Calculated properties

Calculations on WC-type TaN (at p = 9 GPa) with DFT-LDA yield a V/N of 10 Å³ per atom. As measured, TaN (P-6m2) at ambient pressure has a volume of 10.78 Å³/atom (diffraction).

Calculations on yttrium indium nitride (Y$_{3}$InN$_{4}$) in Cmmm, no. 65 with PET-OMat-S+D3(BJ) (machine-learned potential) yield a V/N of 14 Å³ per atom.

Calculations on the Y-Au compound YAu$_{2}$ in I4/mmm, no. 139 with MACE-MPA-0 (machine-learned potential) yield a V/N of 22 Å³ per atom.

Calculations on rhombohedral AlBiO$_{3}$ with DFT (PBEsol) yield a V/N of 11 Å³ per atom.

Calculations on tetragonal LaOF in P4/nmm with MACE-MPA-0 (machine-learned potential) yield a V/N of 16 Å³ per atom. Measurements on LaOF (P4/nmm) find a volume of 16.32 Å³/atom (diffraction).

With MACE-MPA-0 (machine-learned potential), we obtain for GeSiO4 in C2221 (-1% biaxial strain in the (010) plane) a V/N of 15 Å³ per atom.

With DFT (PBEsol), we obtain for GaBSb$_{2}$ in P3m1, no. 156 a V/N of 23 Å³ per atom.

Calculations on copper gallium nitride (Cu$_{3}$GaN) in Pm$\bar{3}$m, no. 221 (at p = 2.5 GPa) with DFT (r2SCAN) yield a V/N of 12 Å³ per atom.

Calculations on the Pt-Cu compound PtCu$_{2}$ in P$\bar{3}$m1, no. 164 with EAM (force field) yield a V/N of 12 Å³ per atom.

Calculations on Y$_{5}$AsSe$_{3}$Te$_{3}$ in P3m1, no. 156 with PBE+D3(BJ) yield a V/N of 28 Å³ per atom.

Calculations on titanium arsenide (TiAs) in Fm$\bar{3}$m, no. 225 (ε$_{biax}$ = -1.5% in the (001) plane) with optB88-vdW yield a V/N of 17 Å³ per atom.

With GFN1-xTB (tight binding), we obtain for ordered Si$_{0.5}$Ge$_{0.5}$ in Pmma, no. 51 (at p = 3 GPa) a V/N of 22 Å³ per atom.

Calculations on ordered Na$_{0.75}$Li$_{0.25}$Br in P$\bar{4}$3m, no. 215 with PET-OMAD-S (machine-learned potential) yield a V/N of 32 Å³ per atom.

Calculations on monoclinic ZrO$_{2}$ in P2$_{1}$/c, no. 14 with r²SCAN+rVV10 yield a V/N of 12 Å³ per atom. When it is measured, the volume is 11.88 Å³/atom (diffraction).

Calculations on thallium indium bismuth fluoride (TlInBi$_{2}$F$_{8}$) in Cm, no. 8 with DFT (PBE) yield a V/N of 22 Å³ per atom.

With PET-OMat-S (machine-learned potential), we obtain for ferroelectric NbLiO$_{3}$ a V/N of 11 Å³ per atom. Measurements on it find a volume of 10.62 Å³/atom (293 K, diffraction).

With PET-MAD-S 1.6 (machine-learned potential), we obtain for calcium silver arsenide (CaAgAs) in P$\bar{6}$2m, no. 189 (ε$_{biax}$ = -1.6% in the (0001) plane) a V/N of 21 Å³ per atom. When unstrained CaAgAs (P-62m) is measured, the volume is 21.32 Å³/atom (diffraction).

Calculations on NaMgHBr2 in Pmmm (at 5 GPa) with DFT (PBE) yield a V/N of 19 Å³ per atom.

Calculations on lead zinc selenide (PbZnSe$_{2}$) in P3m1, no. 156 with PET-OMAD-S (machine-learned potential) yield a V/N of 29 Å³ per atom.

Calculations on scandium platinum gallium antimonide (Sc$_{2}$Pt$_{8}$GaSb) in R3m, no. 160 (at p = 12 GPa) with DFT (PBEsol) yield a V/N of 16 Å³ per atom.

Calculations on indium gallium aluminum nitride (InGa$_{6}$AlN$_{8}$) in P$\bar{4}$2m, no. 111 with DFT (PBEsol) yield a V/N of 12 Å³ per atom.

With revPBE, we obtain for hafnium molybdenum carbide (HfMoC) in P3m1, no. 156 a V/N of 14 Å³ per atom.

Calculations on GaTlSeTe in P$\bar{6}$m2, no. 187 (ε$_{biax}$ = -3% in the (0001) plane) with PBE+D3(BJ) yield a V/N of 29 Å³ per atom.

Calculations on magnesium zinc oxide (Mg$_{6}$ZnO$_{7}$) in R$\bar{3}$m, no. 166 (ε$_{biax}$ = -1.5% in the (10$\bar{1}$0) plane) with PET-MAD-S 1.6 (machine-learned potential) yield a V/N of 9 Å³ per atom.